Computed values

AgHg₂LaBi₂ (No. 164) by MACE-MPA-0 (machine-learned potential) => elastic modulus C11 56.39 GPa, elastic modulus C12 61.55 GPa, elastic modulus C13 40.39 GPa, elastic modulus C33 59.88 GPa, elastic modulus C44 6.76 GPa
LaSn₂TaO₆ (No. 225) by SCAN (remark: doubtful) => extinction coefficient k at 589 nm 0.191
SrNiPdSi (No. 164) by LDA (remark: doubtful: it includes the strain energy of another functional's geometry) => E − E(R3m) -0.42 meV/atom
W₂TiMoS₈ (No. 156) by vdW-DF-cx (remark: doubtful: it includes the strain energy of another functional's geometry) => E_f -1.16 eV/atom
spinel ZnTi₂O₄ by PET-MAD-S 1.6 (machine-learned potential) => volume 10.7 Å3/atom
AuScSe2 (P3m1) by HSE06 => theoretical E_g (direct) 1.761 eV, directional harmonic mean hole mass ⟨1/m_h*⟩⁻¹ 0.481 m_e
BaIrIn₂ (No. 63), pressure: 2 GPa by PBEsol => volume 24.1 Å3/atom [observed: BaIrIn2 (Cmcm) at ambient pressure: volume = 25.71 Å³/atom (diffraction)]
NiAgCu2Al6 (P3m1) by HSE06 => volume 15.1 Å3/atom
WSi2C3 (Cmc21) by r2SCAN => volume 11.0 Å3/atom
Sr₂Ca₂Sb₂Te (No. 139) by PBEsol0 => theoretical E_g (direct) 1.516 eV
HgCdSTe (R3m), -1% biaxial strain in the (0001) plane by SG4 => volume 29.3 Å3/atom
C₄OS₅ (No. 7), pressure: 8 GPa by HSE06+D3 => length of lattice vector a 3.520 Å, unit-cell edge length b 9.781 Å, length of lattice vector c 8.197 Å, D_calc 2.683 g/cc, average nearest-neighbor distance ⟨d_NN⟩ 1.518 Å, shortest bond length from C to its first coordination sphere 1.212 Å [observed: C4OS5 (Pc): a = 3.964, b = 11.021 Å (single crystal, 294 K, single-crystal X-ray diffraction, on the paper's own axes)]
InBi₄Se₇ (No. 164), -1% (0001) biaxial strain by r²SCAN+D3(BJ) => E_strain 0.897 meV/atom, mean biaxial stress (tension positive) -0.596 GPa
Al2InGa5As7Sb (Pm), -0.5% uniaxial strain along [001] by HSE06 => theoretical E_g (direct) 0.458 eV
Sc₄NiPd₂Zn (No. 166) by PBEsol (remark: without LO-TO splitting) => highest Γ-point phonon frequency 245 cm-1
double perovskite La₂FeCoO₆ (No. 148), -0.75% [0001] uniaxial strain by HSE06 => theoretical VBM–CBM gap 2.95 eV